Experiment gives Y2S3 (P21/m) a volume of 23.57 Å³/atom (293 K, diffraction). rev-vdW-DF2 predicts that delta-Y2S3 (P21/m) has a mean atomic volume of 24 Å³ per atom.
In the lab, Th3Si2 (P4/mbm) shows a volume of 25.50 Å³/atom (diffraction). HSE06+D3 predicts that Th3Si2 (P4/mbm, tetragonal) has a mean atomic volume of 24 Å³ per atom.
In experiments on RbCu2VS4 (Ama2), the volume is 22.71 Å³/atom (293 K, diffraction). BEEF-vdW gives RbCu2VS4 (Ama2, orthorhombic) a mean atomic volume of 24 Å³ per atom.
When GdPt2 (Fd-3m) is measured, the volume is 18.54 Å³/atom (diffraction). optB86b-vdW predicts that GdPt2 (Fd-3m) has a mean atomic volume of 19 Å³ per atom.
In the lab, InTaO4 (P2/c) shows a volume of 11.98 Å³/atom (diffraction). AM05 gives wolframite indium tantalate (P2/c, monoclinic) a mean atomic volume of 12 Å³ per atom.
optB86b-vdW predicts that LiNO3 (lithium nitrate) (R-3c, rhombohedral) has a mean atomic volume of 10 Å³ per atom.
Measurements on CsLaP4O12 (P21) find a volume of 16.23 Å³/atom (293 K, diffraction). r²SCAN predicts that CsLaP4O12 (P21) has a mean atomic volume of 16 Å³ per atom.
In the lab, Rb3Sb2Br9 (P-3m1) shows a volume of 37.89 Å³/atom (diffraction). optB86b-vdW predicts that Rb3Sb2Br9 (P-3m1) has a mean atomic volume of 36 Å³ per atom.
Measurements on AgCd2GaS4 (Pmn21) find a volume of 23.30 Å³/atom (293 K, diffraction). optB88-vdW gives AgCd2GaS4 (Pmn21, orthorhombic) a mean atomic volume of 24 Å³ per atom.
Experiment gives TbInO3 (P63cm) a volume of 14.14 Å³/atom (273 K, diffraction). SCAN gives TbInO3 (terbium indate) (P63cm, hexagonal) a mean atomic volume of 14 Å³ per atom.
As measured, ZrSi (Pnma) has a volume of 17.41 Å³/atom (diffraction). RPBE gives FeB-type zirconium monosilicide a mean atomic volume of 18 Å³ per atom.
revPBE+D3 gives Cs2PdSe8 (I41/acd, tetragonal) a mean atomic volume of 32 Å³ per atom.
As measured, LaV2Al20 (Fd-3m) has a volume of 16.99 Å³/atom (293 K, diffraction). BLYP predicts that LaV2Al20 (Fd-3m) has a mean atomic volume of 18 Å³ per atom.
Experimentally, RbBr (Fm-3m) has a volume of 40.65 Å³/atom (diffraction). PET-MAD (a learned potential that was trained on r2SCAN), at its own relaxed structure and not DFT's gives rock-salt rubidium bromide a mean atomic volume of 42 Å³ per atom.
When SrC2 (I4/mmm) is measured, the volume is 19.09 Å³/atom (diffraction). rev-vdW-DF2 predicts that tetragonal strontium carbide has a mean atomic volume of 19 Å³ per atom.
As measured, PrLuSe3 (Cmcm) has a volume of 25.67 Å³/atom (193 K, diffraction). revPBE+D3 predicts that PrLuSe3 (Cmcm, orthorhombic) has a mean atomic volume of 25 Å³ per atom.